DFT results

chalcopyrite magnesium germanium diarsenide
functional: evGW0 from r2SCAN
smallest direct gap from eigenvalue self-consistent GW0: 1.79 eV

Ca<sub>2</sub>(O<sub>2</sub>)Cl<sub>2</sub> (C2/m)
functional: evGW0 from r2SCAN
smallest direct gap from eigenvalue self-consistent GW0: 7.41 eV

Si<sub>2</sub>BP (I-42d)
functional: evGW0 from r2SCAN
smallest direct gap from eigenvalue self-consistent GW0: 1.12 eV

Sr<sub>2</sub>Sc<sub>2</sub>(B<sub>2</sub>O<sub>5</sub>)(BO<sub>3</sub>)<sub>2</sub> (P-1)
functional: evGW0 from r2SCAN
smallest direct gap from eigenvalue self-consistent GW0: 8.38 eV

chalcopyrite ZnSiAs2 (I-42d)
functional: evGW0 from r2SCAN
smallest direct gap from eigenvalue self-consistent GW0: 1.96 eV
experiment: smallest direct gap 2.13 eV (chalcopyrite, 300 K, A transition, pseudodirect material)

GaAlSb<sub>2</sub> (R3m)
functional: evGW0 from r2SCAN
smallest direct gap from eigenvalue self-consistent GW0: 1.16 eV

SrZnOS (P63mc)
functional: evGW0 from r2SCAN
smallest direct gap from eigenvalue self-consistent GW0: 4.60 eV

antifluorite dimagnesium germanide
functional: evGW0 from r2SCAN
smallest direct gap from eigenvalue self-consistent GW0: 1.98 eV
experiment: smallest direct gap 1.64 eV

NaAs (P2<sub>1</sub>/c)
functional: evGW0 from r2SCAN
smallest direct gap from eigenvalue self-consistent GW0: 1.64 eV

InGeO3 (P-31m)
functional: evGW0 from r2SCAN
smallest direct gap from eigenvalue self-consistent GW0: 3.97 eV

CsLaZnTe<sub>3</sub> (Cmcm)
functional: evGW0 from r2SCAN
smallest direct gap from eigenvalue self-consistent GW0: 2.93 eV
experiment: band gap 2.12 eV (orthorhombic, approximate)

MgHfN<sub>2</sub> (I4<sub>1</sub>/amd)
functional: evGW0 from r2SCAN
smallest direct gap from eigenvalue self-consistent GW0: 2.01 eV

Ag<sub>2</sub>HgGeSeS<sub>3</sub> (Cm)
functional: evGW0 from r2SCAN
smallest direct gap from eigenvalue self-consistent GW0: 1.21 eV

ZnAlAsSe (R3m)
functional: evGW0 from r2SCAN
smallest direct gap from eigenvalue self-consistent GW0: 2.88 eV

α-Al2O3 (R-3c)
functional: evGW0 from r2SCAN
smallest direct gap from eigenvalue self-consistent GW0: 10.03 eV
experiment: band gap 9.0 eV

Ga<sub>5</sub>As<sub>3</sub>Se<sub>3</sub> (Pmm2)
functional: evGW0 from r2SCAN
smallest direct gap from eigenvalue self-consistent GW0: 1.84 eV
experiment: Ga2.5As1.5Se1.5 (alloy, sphalerite, F-43m): band gap 1.6 eV (conductivity and Hall vs temperature)

PbTe<sub>3</sub> (P2<sub>1</sub>/m)
functional: evGW0 from r2SCAN
smallest direct gap from eigenvalue self-consistent GW0: 0.73 eV

MgHgSe<sub>2</sub> (Pmn2<sub>1</sub>)
functional: evGW0 from r2SCAN
smallest direct gap from eigenvalue self-consistent GW0: 1.69 eV

Al<sub>5</sub>As<sub>3</sub>S<sub>3</sub> (Pmm2)
functional: evGW0 from r2SCAN
smallest direct gap from eigenvalue self-consistent GW0: 2.97 eV

Mg2ZnO3 (P-3m1)
functional: evGW0 from r2SCAN
smallest direct gap from eigenvalue self-consistent GW0: 6.40 eV

chalcopyrite magnesium germanium diphosphide
functional: evGW0 from r2SCAN
smallest direct gap from eigenvalue self-consistent GW0: 2.39 eV
experiment: MgGeP2 (sphalerite, F-43m): band gap 2.0 eV

In<sub>5</sub>As<sub>3</sub>Se<sub>3</sub> (Pmm2)
functional: evGW0 from r2SCAN
smallest direct gap from eigenvalue self-consistent GW0: 1.14 eV

CaAl<sub>2</sub>P<sub>2</sub> (P6<sub>3</sub>/mmc)
functional: evGW0 from r2SCAN
smallest direct gap from eigenvalue self-consistent GW0: 2.85 eV

orthorhombic calcium tin oxide
functional: evGW0 from r2SCAN
smallest direct gap from eigenvalue self-consistent GW0: 5.12 eV